r2SCAN predicts that Ge5N8Zr in R-3m has a computed electronic band gap of 1.3 eV.
LDA gives InO6Pb2V in Pmm2 (biaxially strained by +1% in the (001) plane) a computed electronic band gap of 1.1 eV.
HSE06@PBE predicts that ordered Cd0.5Zn0.5Te in R3m has a computed electronic band gap of 1.5 eV.
r2SCANh gives Nb2O5 in Pmmn a computed electronic band gap of 3.4 eV. When Nb2O5 (amorphous) is measured, the band gap is 3.4 eV.
HSE06 gives wurtzite CdSe in P6_3mc a computed electronic band gap of 1.6 eV. In the lab, CdSe (P63mc) shows a band gap of 1.73 eV (bulk).
PBE predicts that B1 CsI has a computed electronic band gap of 3.9 eV. In the lab, CsI (Pm-3m) shows a band gap of 6.2 eV.
HSE06 predicts that cubic Mg2Sn (lattice parameters set to Mg2Pb values) (remark: doubtful: the gap is so narrow that the bands may be crossed or inverted) has a computed electronic band gap of 0.1 eV. Measurements on unstrained Mg2Sn (Fm-3m) find a band gap of 0.36 eV (indirect).
HSE06@PBE gives HgZn5Te6 in Cm (-3% biaxial strain in the (100) plane, other dimensions held) a computed electronic band gap of 1.8 eV.
PBE gives AlAsBN in Pmm2 (lattice parameters set to GaBNAs values) a computed electronic band gap of 0.0 eV.
PBEsol0 predicts that GaO3Sc in P6_3/mmc has a computed electronic band gap of 5.1 eV.
PBEsol gives Sc4In3GaN8 in Pm a computed electronic band gap of 1.1 eV.
MS2 predicts that a nanosheet of ReSe4Ti has a computed electronic band gap of 0.0 eV.
optB88-vdW gives rock-salt PbTe (uniaxial strain ∥ [001]: +1%) a computed electronic band gap of 0.9 eV. Experiment gives unstrained PbTe (rock salt, Fm-3m) a band gap of 0.19 eV (4 K, earlier experiment).
HSE06@PBE gives ClHNa2 in R-3m (+1% biaxial strain parallel to (10-10), zero out-of-plane strain) a computed electronic band gap of 4.9 eV.
PBE0@PBE predicts that m-HfO2 (+1.8% shear deformation between [001] and [010]) has a computed electronic band gap of 6.6 eV. Measurements on unstrained HfO2 (monoclinic, P21/c) find a band gap of 6.0 eV (approximate).
GW (G0W0@PBE) predicts that ScGe2SbSe5 in P3m1 has a computed electronic band gap of 0.9 eV.
PBE predicts that Cu2NiSn in Pm (+3% shear deformation between [001] and [010]) has a computed electronic band gap of 0.0 eV.
GFN1-xTB (tight binding) gives ordered Hf0.25Ti0.75O2 in Immm a computed electronic band gap of 1.5 eV.
PBE gives AgCl8CuSc2 in P-4 (biaxially strained by +3% in the (110) plane) a computed electronic band gap of 2.3 eV.
r2SCAN+D3(BJ) predicts that a nanosheet of SSb2SeTe has a computed electronic band gap of 1.1 eV.
HSE06@PBE predicts that AlGaIn2N4 in I-4 has a computed electronic band gap of 1.9 eV.
HSE06@PBE predicts that AsInO4 in P3_121 (lattice parameters set to InPO4 values) has a computed electronic band gap of 4.1 eV.
WC predicts that AgTlSe2 in I-42d has a computed electronic band gap of 0.0 eV. As measured, AgTlSe2 (phase not stated) has a band gap of 0.72 eV.
PBE predicts that B2CoFe in P2_1/m (uniaxial strain ∥ [001]: +4.5%) has a computed electronic band gap of 0.0 eV.
r2SCAN gives a sheet of Hf2TaS2Se4 (+1.5% biaxial strain in its plane) a computed electronic band gap of 0.0 eV.
HSE03 predicts that Al2GaN4Sc in P3m1 has a computed electronic band gap of 4.0 eV.
PBEsol gives tetragonal FLaO a computed electronic band gap of 4.7 eV.
PBEsol predicts that Ga2In2P3Sb in Amm2 (+1.5% shear deformation between [001] and [010]) has a computed electronic band gap of 0.0 eV.
rev-vdW-DF2 gives AgMoP2Se6 in C2 a computed electronic band gap of 0.2 eV.
rev-vdW-DF2 gives HfPtTe4 in P2/m a computed electronic band gap of 0.0 eV.
PBE0@PBE predicts that vacancy-ordered double perovskite Rb2TeCl6 in Fm-3m (-3.6% biaxial strain in the (001) plane, other dimensions held) has a computed electronic band gap of 3.9 eV. As measured, unstrained Rb2TeCl6 (Fm-3m) has an optical gap of 2.38 eV (300 K, diffuse reflectance).
r2SCAN+rVV10 predicts that a nanosheet of HfS4V has a computed electronic band gap of 0.0 eV.